DFT results

| Compound | Symmetry | Case | Functional | Remark | Result | lab value |
|---|---|---|---|---|---|---|
| MgRh2Si | No. 63 | neutral silicon vacancy defect, 24-atom supercell, elemental reference states | HSE06 hybrid DFT | doubtful: it includes the strain energy of another functional's geometry | formation energy E_f 3.8 eV | - |
| TaNbMo2 | No. 47 | neutral tantalum-on-molybdenum antisite defect (next to 4 Mo and 4 Nb), 32-atom supercell, elemental reference states | DFT (PBEsol) | - | formation energy E_f 0.0 eV | - |
| LaScP2 | R-3m | - | r2SCAN meta-GGA | doubtful: it includes the strain energy of another functional's geometry | ΔE_f -1.7 eV/atom | - |
| gamma′-Ni3Al | No. 221 | - | EAM (force field) | - | longitudinal wave velocity of the polycrystalline aggregate 4.976 km s⁻¹; transverse sound velocity v_t of the polycrystalline aggregate 2.501 km s⁻¹; θ_D from elastic constants 363.6 K | Debye temperature = 462 K (from elastic constants, from measured elastic constants) |